Q: What does DFT-PBEsol give for InScYN3 in Imm2, no. 44 (remark: without LO-TO splitting)?
A: The maximum zone-center phonon frequency (no LO-TO splitting) is 531 cm^-1.

Task: estimate the GFN1-xTB (tight binding) result for IrCo3Si4 in R3, no. 146 (remark: without LO-TO splitting).
Answer: maximum zone-center phonon frequency (no LO-TO splitting) 387 cm^-1

Q: What does SevenNet-0 (machine-learned potential) give for MgZnAsI in P3m1 (remark: without LO-TO splitting)?
A: The maximum zone-center phonon frequency (no LO-TO splitting) is 271 cm^-1.

Task: estimate the DFT (LDA) result for B20 CoGe (P = 20 GPa) (remark: without LO-TO splitting).
Answer: maximum zone-center phonon frequency (no LO-TO splitting) 345 cm^-1

Task: estimate the PET-OMat-S (machine-learned potential) result for Bi2Mg2Ba in P-3m1, no. 164 ([0001] axis strained by +2.4%, remaining dimensions unchanged) (remark: without LO-TO splitting).
Answer: maximum zone-center phonon frequency (no LO-TO splitting) 210 cm^-1

Q: What does PET-MAD-S 1.6 (machine-learned potential) give for Be5HgTe6 in Cm, no. 8 (remark: without LO-TO splitting)?
A: The maximum zone-center phonon frequency (no LO-TO splitting) is 467 cm^-1.

Q: What does MACE-MPA-0 (machine-learned potential) give for Ti2ZrPb3O9 in P4/mmm, no. 123 (remark: without LO-TO splitting)?
A: The maximum zone-center phonon frequency (no LO-TO splitting) is 767 cm^-1.

Task: estimate the DFT-PBE result for HfAl2PbO6 in P4/mmm, no. 123 (remark: without LO-TO splitting).
Answer: maximum zone-center phonon frequency (no LO-TO splitting) 823 cm^-1

Task: estimate the MACE-MPA-0 (machine-learned potential) result for SnZn2SiO6 in R3, no. 146 (remark: without LO-TO splitting).
Answer: maximum zone-center phonon frequency (no LO-TO splitting) 659 cm^-1

Q: What does GFN1-xTB (tight binding) give for a two-dimensional crystal of ZrSe2 (in-plane uniaxial ε = +3%, ⊥ shortest lattice translation) (remark: without LO-TO splitting)?
A: The maximum zone-center phonon frequency (no LO-TO splitting) is 201 cm^-1.

When BaS (Fm-3m) is measured, the highest zone-centre phonon is 150 cm⁻¹ (infrared reflection TO mode).
Task: estimate the DFT-PBEsol result for BaS in P63/mmc (started as NiAs type) (remark: without LO-TO splitting).
Answer: maximum zone-center phonon frequency (no LO-TO splitting) 232 cm^-1

Task: estimate the PET-OMat-S (machine-learned potential) result for Zn2Cd2S3Se in P3m1, no. 156 (remark: without LO-TO splitting).
Answer: maximum zone-center phonon frequency (no LO-TO splitting) 313 cm^-1

Q: What does PET-OMat-S (machine-learned potential) give for RuPdPt2Si4 in Pm, no. 6 (remark: without LO-TO splitting)?
A: The maximum zone-center phonon frequency (no LO-TO splitting) is 415 cm^-1.

Q: What does DFT-PBEsol give for AlGa2ScN4 in Cmmm, no. 65 (remark: without LO-TO splitting)?
A: The maximum zone-center phonon frequency (no LO-TO splitting) is 681 cm^-1.

Task: estimate the DFT-PBE result for HfN in P63/mmc, no. 194 (under biaxial strain of -3% in the (0001) plane) (remark: without LO-TO splitting).
Answer: maximum zone-center phonon frequency (no LO-TO splitting) 646 cm^-1

Task: estimate the GFN1-xTB (tight binding) result for PbGe5C6 in P3m1, no. 156 (remark: without LO-TO splitting).
Answer: maximum zone-center phonon frequency (no LO-TO splitting) 768 cm^-1